Simulation summary

Experimentally, VPt2 (Immm) has a formation enthalpy of -111.6 kJ/mol (direct synthesis calorimetry at 1473 K). r2SCAN predicts that tetragonal VPt₂ intermetallic [No. 139] has an E_form of -0.50 eV atom⁻¹.